{"compound": "rhombohedral TiVCN", "space_group": "R3m", "method": "DFT-PBEsol", "volume [Å³ per atom]": 9.1}
{"compound": "BaCaMnO4", "space_group": "I4mm", "system": "+1.5% uniaxial strain along [001]", "method": "MACE-MPA-0 (machine-learned potential)", "volume [Å³ per atom]": 14.2}
{"compound": "Sr3Ca3As4N2", "space_group": "P-62m", "method": "MS-B86bl", "volume [Å³ per atom]": 25.5}
{"compound": "SnGe12C3", "space_group": "Pm", "method": "DFT (LDA)", "volume [Å³ per atom]": 18.1}
{"compound": "rhombohedral VHg", "space_group": "R-3m", "method": "MACE-MPA-0 (machine-learned potential)", "remark": "not the ground state", "volume [Å³ per atom]": 17.7}
{"compound": "monoclinic MgCuAgZn6", "space_group": "Cm", "method": "DFT-PBEsol", "volume [Å³ per atom]": 14.4}
{"compound": "trigonal CsGeBiI6", "space_group": "P-31m", "method": "DFT-r2SCAN", "volume [Å³ per atom]": 48.2}
{"compound": "tetragonal tetraiodogermane (GeI4)", "space_group": "I-42m", "system": "at 6 GPa", "measured": "GeI4 (Pa-3) at ambient pressure: volume = 42.02 Å³/atom (diffraction)", "method": "DFT (LDA)", "volume [Å³ per atom]": 30.8}
{"compound": "monoclinic BiSbS3", "space_group": "Cc", "method": "DFT (LDA)", "volume [Å³ per atom]": 23.5}
{"compound": "AgSn", "space_group": "P6/mmm", "method": "DFT (LDA)", "volume [Å³ per atom]": 22.5}
{"compound": "tetragonal LaY3Ag2", "space_group": "P4/mmm", "system": "+3.6% uniaxial strain along [110]", "method": "DFT-r2SCAN", "volume [Å³ per atom]": 28.2}
{"compound": "tetragonal Hf2VSn", "space_group": "P4/mmm", "method": "DFT-r2SCAN", "volume [Å³ per atom]": 19.5}